First-principles data

At the DFT (LDA) level, Cu1 In1 Ni1 (space group P3m1) shows a volume per atom of 13.4 Å³/atom. According to PET-MAD-S 1.6+D3(BJ) (machine-learned potential), Cd2 Te3 Zn1 (space group I-4m2) has a volume per atom of 32.2 Å³/atom. According to PET-MAD-S 1.6 (machine-learned potential), Pt1 Sb2 (space group P-3m1) has a volume per atom of 24.2 Å³/atom. Experimentally, Pt1 Sb2 (Pa-3) has a volume of 22.28 Å³/atom (diffraction). At the DFT-PBEsol level, Li1 O3 Ta1 (space group Cmcm) shows a volume per atom of 13.9 Å³/atom. Experimentally, Li1 O3 Ta1 (R3c) has a volume of 10.56 Å³/atom (diffraction). At the PET-MAD-S 1.6 (machine-learned potential) level, Li3Bi (space group P63/mmc) shows a volume per atom of 20.9 Å³/atom. At the PET-OMat-S (machine-learned potential) level, Cs2NaBr3 (space group P-3m1) shows a volume per atom of 41.9 Å³/atom. According to DFT-PBEsol, Al1 As3 Ga2 (space group Cm) has a volume per atom of 23.0 Å³/atom. According to PET-MAD-S 1.6 (machine-learned potential), ordered Sn0.375Si0.125Ge0.5 (space group P-43m) has a volume per atom of 26.9 Å³/atom. According to MACE-MPA-0 (machine-learned potential), wurtzite InAs (space group P63mc) has a volume per atom of 29.7 Å³/atom. When InAs (F-43m) is measured, the volume is 27.79 Å³/atom (diffraction). At the SevenNet-0 (machine-learned potential) level, ordered W0.5Mo0.5Si2 (space group Cmmm) shows a volume per atom of 13.7 Å³/atom. At the DFT-r2SCAN level, MgBe2As2 (space group P-3m1) shows a volume per atom of 15.9 Å³/atom. According to DFT-PBE, cubic BaZrO3 (space group Pm-3m) has a volume per atom of 15.1 Å³/atom. In the lab, it shows a volume of 14.73 Å³/atom (diffraction). At the PET-OMat-S+D3(BJ) (machine-learned potential) level, cubic CsSnBr3 (space group Pm-3m) shows a volume per atom of 39.5 Å³/atom. According to PET-OMat-S (machine-learned potential), C1 Ge2 Si3 (space group P3m1) has a volume per atom of 17.7 Å³/atom. At the PET-OMat-S+D3(BJ) (machine-learned potential) level, Bi2Sb2S3Te3 (space group Cm) shows a volume per atom of 28.8 Å³/atom. At the EAM (force field) level, 3C-Ag shows a volume per atom of 17.1 Å³/atom. As measured, Ag (Fm-3m) has a volume of 17.06 Å³/atom (diffraction). At the SevenNet-l3i5 (machine-learned potential) level, N2 Sc1 Y1 (space group P4/mmm) shows a volume per atom of 13.3 Å³/atom. According to MEAM (force field), Cu6 Pt1 (space group C2/m) has a volume per atom of 12.4 Å³/atom. According to DFT-PBE, Ge2 Se2 Sn1 Te1 (space group P3m1) has a volume per atom of 26.9 Å³/atom. At the DFT-PBE level, delta-WN (space group P-6m2) shows a volume per atom of 10.3 Å³/atom. Measurements on it find a volume of 10.23 Å³/atom (diffraction). At the DFT-r2SCAN level, Ag3 Cu1 I4 (space group P-43m) shows a volume per atom of 33.3 Å³/atom. At the PET-MAD-S 1.6 (machine-learned potential) level, Br2 Cl1 P1 Sc2 (space group Pmmm) shows a volume per atom of 24.8 Å³/atom. According to PBE+D3(BJ), HfSnTeS3 (space group Pm) has a volume per atom of 25.0 Å³/atom. At the rigid-ion Morse (force field) level, ordered Sn0.25Si0.75O2 (space group P2/m) shows a volume per atom of 9.2 Å³/atom.